First-principles data

HSE06 run on Cd2GeAs4 (Pnma), Hg substituting for Cd, 1 in 8 finished: theoretical widest gap near the Fermi level = 0.574 eV, theoretical gap between filled and empty levels = 0.574 eV
r2SCAN run on CsVS2O8 (P-3), neutral S interstitial, 36-atom cell finished: theoretical widest gap near the Fermi level = 1.138 eV, theoretical gap between filled and empty levels = 0.679 eV
HSE06 run on LiNbO3-type zinc metatitanate, cadmium-on-titanium substitution (Cd_Ti), site fraction 1/8 finished: theoretical widest gap near the Fermi level = 3.186 eV, theoretical gap between filled and empty levels = 1.206 eV, net spin moment of the cell = 2 μB, largest spin moment on one atom = 0.475 μB; vs experiment: undoped ZnTiO3 (R-3): band gap 3.06 eV
r²SCAN+D3(BJ) run on Zr5S2Se8 (C2/m), neutral S vacancy, 30-atom cell finished: theoretical widest gap near the Fermi level = 0.897 eV, theoretical gap between filled and empty levels = 0.000 eV
HSE06 run on In5GaP5As (Cm), Se substituting for P (site 5 of 5), 1 in 15 finished: theoretical widest gap near the Fermi level = 1.170 eV, theoretical gap between filled and empty levels = 0.000 eV
DD-r²SCANH run on CsK₃Cu₂P₂ (Pm) finished: theoretical widest gap near the Fermi level = 2.044 eV, theoretical gap between filled and empty levels = 2.044 eV
GW (G₀W₀@r²SCAN) run on SrH2O2 (Pnma) finished: theoretical widest gap near the Fermi level = 6.740 eV, theoretical gap between filled and empty levels = 6.740 eV
DD-PBE0 run on CuHfNS (R3̄m), selenium-on-sulfur substitution (Se_S), site fraction 1/8 finished: theoretical widest gap near the Fermi level = 1.490 eV, theoretical gap between filled and empty levels = 1.490 eV
LAK run on potassium iodate (KIO₃) (R3) finished: theoretical widest gap near the Fermi level = 3.516 eV, theoretical gap between filled and empty levels = 3.516 eV; vs experiment: KIO3 (P1): optical gap 4.02 eV (single crystal, 298 K, optical absorption edge)
HSE06 run on InSbGeTe4 (R3m) finished: theoretical widest gap near the Fermi level = 0.448 eV, theoretical gap between filled and empty levels = 0.448 eV
DD-RSH-CAM run on InAlP₂ (Pmm2), neutral indium vacancy (V_In) (site 3 of 3), 24-atom supercell (remark: doubtful: the moment doesn't fit the electron count, so bands are partly filled on this k-mesh) finished: theoretical widest gap near the Fermi level = 1.294 eV, theoretical gap between filled and empty levels = 0.000 eV, net spin moment of the cell = 0.750 μB, largest spin moment on one atom = 0.085 μB; vs experiment: In0.5Al0.5P (zincblende random alloy, F-43m): smallest direct gap 2.6 eV (film, low-temperature optical absorption)
HLE16 run on Cd2HgTe3 (C2), neutral Hg-on-Te antisite (3-fold site), 24-atom cell finished: theoretical widest gap near the Fermi level = 0.602 eV, theoretical gap between filled and empty levels = 0.602 eV
DD-r²SCANH run on Ga2Te5 (I4/m), Sc substituting for Ga, 1 in 8 finished: theoretical widest gap near the Fermi level = 1.608 eV, theoretical gap between filled and empty levels = 1.608 eV; vs experiment: Ga2Te5 (I4/m): smallest direct gap 1.36 eV (film, optical absorption corrected for scattering)
HSE12s run on Rb₂Mn₃Se₄ (Ibam) (remark: not the ground state) finished: theoretical widest gap near the Fermi level = 2.463 eV, theoretical gap between filled and empty levels = 2.463 eV, largest spin moment on one atom = 4.629 μB
DSH run on chalcopyrite copper gallium ditelluride (I4̄2d), vanadium-on-gallium substitution, site fraction 1/10 finished: theoretical widest gap near the Fermi level = 1.505 eV, theoretical gap between filled and empty levels = 1.505 eV, net spin moment of the cell = 2 μB, largest spin moment on one atom = 2.155 μB; vs experiment: undoped CuGaTe2 (chalcopyrite, I-42d): band gap 1.23 eV
HSE06+D3(BJ) run on Hf₂S₃Se (Pm), neutral native sulfur interstitial (Sᵢ), 24-atom supercell finished: theoretical widest gap near the Fermi level = 1.571 eV, theoretical gap between filled and empty levels = 1.571 eV
HSE06 run on chalcopyrite cadmium germanium diarsenide (I4̄2d) finished: theoretical widest gap near the Fermi level = 0.476 eV, theoretical gap between filled and empty levels = 0.476 eV; vs experiment: band gap 0.57 eV
HSE06 run on K₃YCl₆ (R3̄) finished: theoretical widest gap near the Fermi level = 6.684 eV, theoretical gap between filled and empty levels = 6.684 eV
HSE06+D3(BJ) run on WMoSe₃Te (Pmm2), phosphorus-on-selenium substitution (P_Se) (site 2 of 3), site fraction 1/12 finished: theoretical widest gap near the Fermi level = 0.602 eV, theoretical gap between filled and empty levels = 0.000 eV
LDA run on K3InBr4 (I4/mmm), neutral In vacancy, 32-atom cell finished: theoretical widest gap near the Fermi level = 1.869 eV, theoretical gap between filled and empty levels = 0.039 eV
r2SCAN run on Rb₃KZnP₂ (R3m), selenium-on-phosphorus substitution (Se_P) (5-fold site), 25% Se doping finished: theoretical widest gap near the Fermi level = 0.575 eV, theoretical gap between filled and empty levels = 0.000 eV
r²SCAN+rVV10 run on AgInTe2 (I-42d) finished: theoretical widest gap near the Fermi level = 0.507 eV, theoretical gap between filled and empty levels = 0.507 eV; vs experiment: band gap 1.0 eV (approximate)
LDA run on B-ditantalum pentoxide (C2/c), molybdenum-on-tantalum substitution (Mo_Ta), 25% Mo doping finished: theoretical widest gap near the Fermi level = 2.026 eV, theoretical gap between filled and empty levels = 0.047 eV; vs experiment: Ta2O5 (phase not stated): band gap 4.0 eV (n-type)
B1WC run on Mg₃CdO₄ (Pmn2₁) finished: theoretical widest gap near the Fermi level = 3.528 eV, theoretical gap between filled and empty levels = 3.528 eV